Computed values

Q: What does HISS give for the neutral Li_{i} defect in Ba3InSe4Cl [I4/mcm] (36-atom simulation cell)?
A: The calculated widest band gap in the vicinity of the Fermi level is 2.225 eV, the calculated E_gap (HOMO-LUMO) is 0.936 eV, the total magnetic moment per cell is 1 μB and the maximum spin magnetic moment on a single atom is 0.174 μB.

Task: estimate the r2SCANh result for Ba3Cr2S6 [R-3c] (remark: not the ground state).
Answer: calculated widest band gap in the vicinity of the Fermi level 1.830 eV, calculated E_gap (HOMO-LUMO) 1.830 eV and maximum spin magnetic moment on a single atom 3.143 μB

Q: What does HSE06 give for the Cl_{O} defect (site 3 of 3) in lanthanum lutetium scandium oxide LaLuSc2O6 [Imm2] (substitution level 1/18)?
A: The calculated widest band gap in the vicinity of the Fermi level is 5.255 eV and the calculated E_gap (HOMO-LUMO) is 0.000 eV.

Q: What does r2SCAN give for a neutral Cr vacancy in a sheet of Cu2CrS4 (28-atom cell)?
A: The calculated widest band gap in the vicinity of the Fermi level is 0.311 eV and the calculated E_gap (HOMO-LUMO) is 0.146 eV.

Task: estimate the PBEsol0 result for Mo substituting for Ta in ScGe2TaO8 [I-4] (1 in 4).
Answer: calculated widest band gap in the vicinity of the Fermi level 3.559 eV, calculated E_gap (HOMO-LUMO) 3.559 eV, total magnetic moment per cell 1 μB and maximum spin magnetic moment on a single atom 0.677 μB

Q: What does DSH give for the barium lanthanum niobium oxide Ba2LaNbO6 [C2/m]?
A: The calculated widest band gap in the vicinity of the Fermi level is 5.763 eV and the calculated E_gap (HOMO-LUMO) is 5.763 eV.

Q: What does HSE12 give for a sheet of InSnTe?
A: The calculated widest band gap in the vicinity of the Fermi level is 1.024 eV and the calculated E_gap (HOMO-LUMO) is 1.024 eV.

Task: estimate the LMBJ result for InGa6As7 [Imm2].
Answer: calculated widest band gap in the vicinity of the Fermi level 1.225 eV and calculated E_gap (HOMO-LUMO) 1.225 eV

Task: estimate the PBEsol0 result for the P_{Sb} defect (site 3 of 4) in indium gallium aluminum antimonide In3GaAl2Sb6 [Pmm2] (substitution level 1/24).
Answer: calculated widest band gap in the vicinity of the Fermi level 1.537 eV and calculated E_gap (HOMO-LUMO) 1.537 eV

Q: What does r2SCAN give for a neutral K vacancy in KBi2SbO6 [R3] (40-atom cell)?
A: The calculated widest band gap in the vicinity of the Fermi level is 2.458 eV and the calculated E_gap (HOMO-LUMO) is 0.296 eV.

Q: What does PBE0 give for MgGa2Se2Te2 [P1]?
A: The calculated widest band gap in the vicinity of the Fermi level is 3.085 eV and the calculated E_gap (HOMO-LUMO) is 3.085 eV.

Experiment gives Zn2PN3 (Cmc21) a band gap of 3.7 eV (powder, diffuse reflectance).
Q: What does DD-PBE0 give for Zn2PN3 [Cmc21]?
A: The calculated widest band gap in the vicinity of the Fermi level is 4.434 eV and the calculated E_gap (HOMO-LUMO) is 4.434 eV.

Q: What does B3LYP give for the neutral S_{i} defect in RbKSb2S4 [C2] (32-atom simulation cell)?
A: The calculated widest band gap in the vicinity of the Fermi level is 2.347 eV and the calculated E_gap (HOMO-LUMO) is 2.347 eV.

Q: What does HSE06 give for the La_{Ca} defect (4-fold site) in calcium hafnium oxide CaHfO3 [Cmcm] (substitution level 1/8)?
A: The calculated widest band gap in the vicinity of the Fermi level is 5.639 eV and the calculated E_gap (HOMO-LUMO) is 0.000 eV.

Task: estimate the optB88-vdW result for the As_{S} defect in Mg2Cd2STe3 [Pm] (substitution level 1/4).
Answer: calculated widest band gap in the vicinity of the Fermi level 1.108 eV and calculated E_gap (HOMO-LUMO) 0.000 eV

Q: What does SG4 give for Ge5Si7 [Pm]?
A: The calculated widest band gap in the vicinity of the Fermi level is 0.233 eV and the calculated E_gap (HOMO-LUMO) is 0.233 eV.